{"formula": "tetragonal HfMoSb", "sg": "No. 139", "xc": "TPSS", "formation energy [eV/atom]": -0.33}
{"formula": "Ta4W2Mo3", "sg": "P-3m1", "case": "(10-10) surface, 7.8 Å film", "xc": "DFT (PBEsol)", "surface energy [J/m2]": 3.48}
{"formula": "cubic MgNi₂Sb", "sg": "No. 225", "xc": "DFT (PBEsol)", "volume [Å³/atom]": 14.1, "measured": "volume = 13.84 Å³/atom (diffraction)"}
{"formula": "orthorhombic ordered Sc₀.₂₅Ga₀.₅Al₀.₂₅N", "sg": "No. 65", "case": "germanium replacing gallium, substitution level 1/8", "xc": "DFT (r2SCAN)", "lattice constant a [Å]": 6.024, "lattice constant b [Å]": 8.536, "lattice constant c [Å]": 3.019, "mean distance from the doped site to its 6 nearest neighbours [Å]": 2.108, "change in volume per atom [%]": 0.976}
{"formula": "CsTiSeS2", "sg": "P-1", "case": "(100) surface, 21.5 Å film", "xc": "DFT (r2SCAN)", "surface energy [J/m2]": 0.28}
{"formula": "tetragonal Nb₅Se₄", "sg": "No. 87", "case": "hafnium replacing niobium (12-fold site), substitution level 1/15", "xc": "DFT (PBEsol)", "substitution energy [eV]": -0.17}
{"formula": "orthorhombic ordered Si₀.₅Ge₀.₅", "sg": "No. 51", "case": "indium replacing silicon, substitution level 1/16", "xc": "hybrid DFT (HSE06)", "calculated widest gap near the Fermi level [eV]": 0.715, "calculated gap between filled and empty levels [eV]": 0.000, "measured": "Si0.5Ge0.5 (alloy, amorphous): optical gap = 1.45 eV (film, hydrogenated a-Si,Ge:H, about 50 at.% Ge, glow discharge, Tauc plot)"}
{"formula": "hexagonal Ta₂CoAl₃", "sg": "No. 194", "xc": "DFT (PBEsol)", "remark": "without LO-TO splitting", "highest zone-center phonon frequency [cm-1]": 548}
{"formula": "tetragonal ordered Mg₀.₅Cd₀.₅S", "sg": "No. 115", "case": "neutral vacancy on the cadmium sublattice, 32 atoms per supercell", "xc": "MVS", "net spin moment of the cell [μB]": 1.979, "largest spin moment on one atom [μB]": 0.239}
{"formula": "SrCaAg2F8", "sg": "I422", "xc": "SevenNet-l3i5 (machine-learned potential)", "formation energy [eV/atom]": -2.58}
{"formula": "(110)-oriented cubic NbNiCuAl surface", "sg": "No. 216", "case": "4.2-Å-thick slab", "xc": "DFT (PBEsol)", "work function [eV]": 4.59}
{"formula": "orthorhombic Cu₂GeS₃ (copper germanium sulfide)", "sg": "No. 44", "case": "selenium replacing sulfur (next to 3 Cu and 1 Ge), substitution level 1/15", "xc": "hybrid DFT (HSE06)", "density of states within about 0.4 eV of the Fermi level [states/eV per atom]": 0.015}
{"formula": "(100)-oriented monoclinic Pd₈AuSn₂ surface", "sg": "No. 12", "case": "13.3-Å-thick slab", "xc": "hybrid DFT (HSE06)", "remark": "doubtful: it includes the strain energy of another functional's geometry", "surface energy [J/m2]": 1.36}
{"formula": "hexagonal Sc₃RhGa₃Si₂", "sg": "No. 189", "xc": "hybrid DFT (HSE06)", "calculated band gap [eV]": 0.00}
{"formula": "trigonal Sr₃ZrFe₂O₉", "sg": "No. 164", "xc": "AM05", "density of states within about 0.4 eV of the Fermi level [states/eV per atom]": 0.288, "spin polarisation near the Fermi level [%]": -18.73, "largest spin moment on one atom [μB]": 2.681}
{"formula": "(010)-oriented orthorhombic Ti₂AgAl₃ surface", "sg": "No. 65", "case": "12.4-Å-thick slab", "xc": "DFT-LDA", "remark": "doubtful: it includes the strain energy of another functional's geometry", "surface energy [J/m2]": 2.11}